First-principles data

AlSiCN [P3m1, trigonal]
functional: DD-PBE0
calculated direct band gap: 5.515 eV

Al2BP2As [I-4m2, tetragonal], +1% [100] uniaxial strain
functional: r²SCAN+D3(BJ)
calculated direct band gap: 1.042 eV

BaHN [I4mm]
functional: DD-RSH-CAM
calculated direct band gap: 3.531 eV

B20 RuGe, +1% [110] uniaxial strain
functional: WC
remark: doubtful: the gap is so narrow that the bands may be crossed or inverted
calculated direct band gap: 0.209 eV
experiment: unstrained RuGe (B20 cubic, P213): band gap = 0.15 eV (ceramic, electrical resistivity)

Sr2ScSbO6 [R-3, rhombohedral]
functional: hybrid DFT (HSE06)
calculated direct band gap: 5.826 eV
hole effective mass (harmonic mean over directions): 2.017 mₑ
elastic stiffness constant C11: 143.3 GPa
elastic stiffness constant C12: 261.4 GPa
elastic stiffness constant C13: 90.26 GPa
elastic stiffness constant C33: 270.6 GPa

KLaCs2I6 [R3, rhombohedral]
functional: hybrid DFT (HSE06)
calculated direct band gap: 4.628 eV

Li2LaYSe4 [P2/m, monoclinic]
functional: hybrid DFT (HSE06)
calculated direct band gap: 2.445 eV

ScSb3SeTe5 [Pm, monoclinic]
functional: HSE06+D3(BJ)
calculated direct band gap: 0.802 eV
hole effective mass (harmonic mean over directions): 0.131 mₑ

NaBiSSe [R3m, rhombohedral]
functional: evGW0@r²SCAN
calculated direct band gap: 2.278 eV

LiLuSTe [P3m1]
functional: hybrid DFT (HSE06)
calculated direct band gap: 3.594 eV

In7N3Sb4 [R3, rhombohedral], at p = 4 GPa
functional: HISS+SOC
remark: doubtful
calculated direct band gap: 0.498 eV

KPtO6I [P312, trigonal], biaxially strained by -0.75% in the (11-20) plane
functional: hybrid DFT (HSE06)
calculated direct band gap: 3.917 eV

ScGaAl2N4 [Pm, monoclinic]
functional: hybrid DFT (HSE06)
calculated direct band gap: 4.364 eV

SnSi7 [Pm, monoclinic]
functional: hybrid DFT (HSE06)
calculated direct band gap: 0.587 eV

Mg2ZnO3 [P-3m1, trigonal]
functional: DD-r²SCANH
calculated direct band gap: 6.675 eV

YTlSSe [P-6m2, hexagonal], -3.6% [0001] uniaxial strain
functional: LC-ωPBE
calculated direct band gap: 7.193 eV
total energy per atom referenced to zero strain: 8.189 meV atom⁻¹
uniaxial stress σ (positive in tension): -2.610 GPa

CaCdSn3O8 [Cm], on the lattice of SrCaSn3O8
functional: B3LYP
calculated direct band gap: 3.710 eV

Al3InPAsSb2 [Amm2], on the lattice of Al3GaPAsSb2
functional: HISS
calculated direct band gap: 1.474 eV

MgCu2SnSeTe3 [Cm]
functional: PBEsol+D3(BJ)
remark: doubtful: the gap is so narrow that the bands may be crossed or inverted
calculated direct band gap: 0.060 eV

Ga3PAsSb [Imm2, orthorhombic]
functional: HSEsol
calculated direct band gap: 1.021 eV

As2Te5 [Fdd2, orthorhombic]
functional: hybrid DFT (HSE06)
remark: doubtful: it relaxed to a cell whose proportions differ from the given one's by over 8%
calculated direct band gap: 1.837 eV

SrInCuS3 [Cmcm, orthorhombic]
functional: HSEsol
calculated direct band gap: 1.510 eV

10H-SiC [P3m1, trigonal], at p = 16 GPa
functional: hybrid DFT (HSE06)
calculated direct band gap: 4.175 eV
experiment: SiC (3C, F-43m) at ambient pressure: smallest direct gap = 6.0 eV (298 K)

Rb2AuH5 [I4mm], +2.4% biaxial strain in the (001) plane
functional: HISS+SOC
calculated direct band gap: 2.941 eV
total energy per atom referenced to zero strain: 1.575 meV atom⁻¹
average of the two in-plane principal stresses (tension taken as positive): 0.520 GPa